[rev-vdW-DF2] Mo₄TiSe₈Te₂ in P3m1, No. 156: atomic volume = 21.4 Å^3/atom
[MACE-MPA-0 (machine-learned potential)] gallium iron nitride Ga₄Fe₄N in I4/mmm, No. 139: atomic volume = 12.3 Å^3/atom
[DFT-PBEsol] calcium magnesium molybdenum nitride CaMgMo₂N₆ in P1, No. 1 (remark: doubtful: it relaxed to a cell whose proportions differ from the given one's by over 8%): atomic volume = 13.8 Å^3/atom
[DFT-PBEsol] AgInS2 in Amm2: atomic volume = 24.1 Å^3/atom; vs lab value: AgInS2 (R-3m): volume = 19.76 Å³/atom (diffraction)
[SevenNet-0 (machine-learned potential)] silver zinc chloride Ag₂ZnCl₄ in Ama2, No. 40: atomic volume = 29.8 Å^3/atom
[rSCAN] intermetallic CoNiCu in P3m1, No. 156, pressure: 4 GPa: atomic volume = 10.7 Å^3/atom
[PET-MAD-S 1.6 (machine-learned potential)] SnSeO in P31: atomic volume = 25.2 Å^3/atom
[DFT-PBEsol] ordered Sn₀.₅Ge₀.₅InP₂ in Fmm2, No. 42, ε_biax = -3% in the (001) plane: atomic volume = 23.3 Å^3/atom
[MACE-MPA-0+D3(BJ) (machine-learned potential)] zinc actinium oxide ZnAc₂O₄ in I4/mmm, No. 139, ε_biax = -1% in the (001) plane: atomic volume = 14.2 Å^3/atom
[DFT-r2SCAN] yttrium ruthenium zinc germanide Y₃RuZn₃Ge₂ in P6̄2m, No. 189: atomic volume = 19.4 Å^3/atom
[DFT-r2SCAN] NbC in F-43m: atomic volume = 14.1 Å^3/atom; vs lab value: NbC (Fm-3m): volume = 11.16 Å³/atom (diffraction)
[DFT-r2SCAN] intermetallic PuCo₂ in Fd3̄m, No. 227 (remark: doubtful): atomic volume = 14.6 Å^3/atom; vs lab value: volume = 14.55 Å³/atom (diffraction)
[DFT-r2SCAN] Y₂Fe₂CGe₂ in C2/m, No. 12: atomic volume = 16.0 Å^3/atom
[DFT-r2SCAN] ordered CaS₀.₂₅Se₀.₇₅ in R3̄m, No. 166: atomic volume = 25.5 Å^3/atom
[MACE-MPA-0 (machine-learned potential)] MgSb₂O₆ in P3̄1m, No. 162: atomic volume = 12.2 Å^3/atom; vs lab value: MgSb2O6 (P42/mnm): volume = 10.97 Å³/atom (diffraction)
[DFT-r2SCAN] zirconium cobalt antimonide ZrCo₂Sb₂ in P3̄m1, No. 164: atomic volume = 18.2 Å^3/atom
[DFT-HSE06] RbNbP₂O₈ in C2/m, No. 12: atomic volume = 16.3 Å^3/atom
[DFT-PBEsol] magnesium tungsten oxide MgW₂O₆ in P3̄1m, No. 162: atomic volume = 11.1 Å^3/atom
[EAM (force field)] intermetallic Fe₂PdPt₆ in C2/m, No. 12: atomic volume = 14.0 Å^3/atom
[DFT-r2SCAN] lithium germanide LiGe₂ in R3̄m, No. 166, +1% [0001] uniaxial strain: atomic volume = 19.9 Å^3/atom
[rigid-ion Morse (force field)] spinel CoFe₂O₄: atomic volume = 10.3 Å^3/atom
[CHGNet 0.3.0+D3(BJ) (machine-learned potential)] RbSc₅Te₄Se₄ in Cm, No. 8, ε_biax = +2.4% in the (001) plane: atomic volume = 27.5 Å^3/atom
[DFT-r2SCAN] SrAuBi in P4/nmm: atomic volume = 30.2 Å^3/atom; vs lab value: SrAuBi (P63/mmc): volume = 28.80 Å³/atom (diffraction)
[DFT-HSE06] Zr4N2SbS in P-6m2: atomic volume = 15.9 Å^3/atom
[DFT-HSE06] intermetallic V₅Pd in C2/m, No. 12, ε_biax = -0.75% in the (001) plane: atomic volume = 13.1 Å^3/atom
[DFT-PBEsol] ordered Cd₀.₂₅Hg₀.₂₅Zn₀.₅S in P1, No. 1: atomic volume = 22.0 Å^3/atom
[MACE-MPA-0 (machine-learned potential)] osmium bismuth oxide OsBi₆O₁₂ in R3̄, No. 148, pressure: 8 GPa: atomic volume = 14.4 Å^3/atom
[GFN1-xTB (tight binding)] wurtzite GaP in P6₃mc, No. 186: atomic volume = 22.5 Å^3/atom; vs lab value: GaP (F-43m): volume = 20.24 Å³/atom (diffraction)
[MACE-MPA-0 (machine-learned potential)] Sr3BiO6 in R-3: atomic volume = 17.3 Å^3/atom
[DFT-PBEsol] LaGeO₂Br in I4mm, No. 107: atomic volume = 18.4 Å^3/atom
[MACE-MPA-0 (machine-learned potential)] intermetallic Ta₆PtAl₂ in P6̄2m, No. 189: atomic volume = 17.4 Å^3/atom
[SevenNet-0+D3(BJ) (machine-learned potential)] HoSCl in Pmmn, No. 59: atomic volume = 25.5 Å^3/atom